{"compound": "InVO2", "space_group": "R-3m", "method": "HSE06", "bulk modulus K [GPa]": 149}
{"compound": "AlB2GaN4", "space_group": "R3m", "system": "(0001) in-plane biaxial strain of +1%", "method": "r²SCAN", "E_strained − E_unstrained [meV atom⁻¹]": 2.698, "average in-plane stress (tensile positive) [GPa]": 5.532}
{"compound": "LaTi2PdAu intermetallic", "space_group": "I4mm", "method": "HSE06", "bulk modulus K [GPa]": 103}
{"compound": "α-cristobalite O2Si", "system": "+2% uniaxial strain parallel to [001]", "method": "r²SCAN", "remark": "without LO-TO splitting", "maximum zone-center phonon frequency (no LO-TO splitting) [cm-1]": 1208, "experiment": "unstrained O2Si (P41212): highest zone-centre phonon 1196 cm⁻¹ (powder, infrared spectroscopy)"}
{"compound": "Ga2Al2BP5", "space_group": "R3m", "method": "HSE06", "computed band-gap energy [eV]": 1.64}
{"compound": "PSc2Se", "space_group": "P4/mmm", "method": "MACE-MPA-0 (machine-learned potential)", "modulus of rigidity (Hill average) [GPa]": 63.24, "Hill-averaged Young's modulus [GPa]": 154.1, "elastic tensor component C11 [GPa]": 170.7, "elastic tensor component C12 [GPa]": 78.88, "elastic tensor component C13 [GPa]": 23.91, "elastic tensor component C33 [GPa]": 226.0}
{"compound": "MnFeIn2 intermetallic", "space_group": "P4/mmm", "method": "HSE06", "remark": "doubtful: it relaxed to a cell whose proportions differ from the given one's by over 8%", "density of states within about 0.4 eV of the Fermi energy [states/eV per atom]": 0.309, "spin polarisation in the vicinity of the Fermi level [%]": -8.23, "highest Γ-point phonon frequency of the simulation cell [cm-1]": 216.6, "largest on-site spin moment [μ_B]": 4.270}
{"compound": "rhodium cadmium antimonide (Rh3Cd2Sb)", "space_group": "P-3m1", "system": "at the lattice parameters of Rh3Zn2Sb", "method": "SevenNet-l3i5 (machine-learned potential)", "lowest zone-center optical phonon frequency (negative if imaginary) [cm-1]": 100.0}
{"compound": "Mo3Cr intermetallic", "space_group": "Pm-3n", "method": "r²SCAN", "unit-cell parameter a [Å]": 4.909, "mass per unit volume [g cm⁻³]": 9.538, "mean distance to the closest neighbouring atom [Å]": 2.527}
{"compound": "Mg3CdSe4", "space_group": "R-3m", "method": "r²SCAN", "remark": "without LO-TO splitting", "maximum zone-center phonon frequency (no LO-TO splitting) [cm-1]": 322}
{"compound": "Al3Ga3P2Sb4", "space_group": "P3m1", "system": "[11-20] axis strained by +1.5%, remaining dimensions unchanged", "method": "GGA-PBEsol", "lowest zone-center optical phonon frequency (negative if imaginary) [cm-1]": 30.38}
{"compound": "La2NiZn", "space_group": "Amm2", "system": "at 1.5 GPa", "method": "GGA-PBEsol", "cell volume per atom [Å³/atom]": 23.3}
{"compound": "VRu3", "space_group": "Pm-3m", "method": "GGA-PBEsol", "electron-phonon resistivity at 300 K [micro-ohm cm]": 15.5}
{"compound": "Ag4NiAu intermetallic", "space_group": "P4/mmm", "method": "HSE06", "remark": "without LO-TO splitting", "maximum zone-center phonon frequency (no LO-TO splitting) [cm-1]": 204}
{"compound": "thallium manganese fluoride (TlMnF6)", "space_group": "R-3", "method": "HSE06", "magnetization M [μB per atom]": 0.50}
{"compound": "copper nickel aluminum phosphide (CuNi4AlP)", "space_group": "P4/mmm", "system": "at the lattice parameters of PdNi4AlP", "method": "rVV10", "computed band-gap energy [eV]": 0.00}
{"compound": "FeCo3Pd2 intermetallic", "space_group": "P2/m", "method": "PET-OMat-S (machine-learned potential)", "formation energy from the elements [eV atom⁻¹]": 0.04}
{"compound": "Al3InP3Sb", "space_group": "Pmm2", "method": "GGA-PBEsol", "remark": "doubtful", "hole conductivity effective mass (directional harmonic mean) [m₀]": 0.360}
{"compound": "MgO6TeTi", "space_group": "P312", "method": "HSE06", "computed smallest direct gap [eV]": 4.318, "modulus of rigidity (Hill average) [GPa]": 64.58, "Hill-averaged Young's modulus [GPa]": 165.9, "elastic tensor component C11 [GPa]": 294.0, "elastic tensor component C12 [GPa]": 134.3, "elastic tensor component C13 [GPa]": 56.40}
{"compound": "Ba2Pt3 intermetallic", "space_group": "P-3m1", "method": "LDA", "formation energy from the elements [eV atom⁻¹]": -0.55}
{"compound": "SrPbSb2O4Cl2", "space_group": "Amm2", "method": "MACE-MPA-0+D3(BJ) (machine-learned potential)", "remark": "without LO-TO splitting", "maximum zone-center phonon frequency (no LO-TO splitting) [cm-1]": 577}
{"compound": "In6P5As", "space_group": "Pmm2", "method": "GGA-PBEsol", "hole conductivity effective mass (directional harmonic mean) [m₀]": 0.087, "modulus of rigidity (Hill average) [GPa]": 31.32, "Hill-averaged Young's modulus [GPa]": 80.95, "ν_VRH": 0.292, "theoretical Vickers hardness (Hv, empirical model) [GPa]": 4.730}
{"compound": "NaNiCl3", "space_group": "R-3", "method": "MACE-MPA-0 (machine-learned potential)", "bulk modulus K [GPa]": 31}
{"compound": "InY2Ag intermetallic", "space_group": "P4/mmm", "method": "r²SCAN", "lowest zone-center optical phonon frequency (negative if imaginary) [cm-1]": 84.38}